Calculated properties

Li2O [Fm-3m], Mn substituting for Li, 1 in 32; HSE (remark: doubtful: the moment doesn't fit the electron count, so bands are partly filled on this k-mesh); theoretical maximum gap around the Fermi energy 5.125 eV; theoretical energy gap between occupied and unoccupied states 0.000 eV; total magnetization of the cell 5.25 μ_B; highest spin magnetic moment among all atomic sites 4.401 μ_B; vs experiment: undoped Li2O (Fm-3m): band gap = 8.0 eV (single crystal)
VLi2GeO5 [P4/nmm, tetragonal]; HSE (remark: doubtful); theoretical maximum gap around the Fermi energy 3.500 eV
Sn2Pb3S3Se2 [Cm, monoclinic]; HSE (remark: doubtful: the cell's symmetry or starting geometry may have kept it from a lower structure); theoretical maximum gap around the Fermi energy 0.348 eV; theoretical energy gap between occupied and unoccupied states 0.348 eV
LiAlSe2 [Pna21], neutral Al vacancy, 32-atom cell; r²SCAN (remark: doubtful); theoretical maximum gap around the Fermi energy 1.383 eV; vs experiment: undoped LiAlSe2 (Pna21): band gap = 3.6 eV (powder, optical band gap)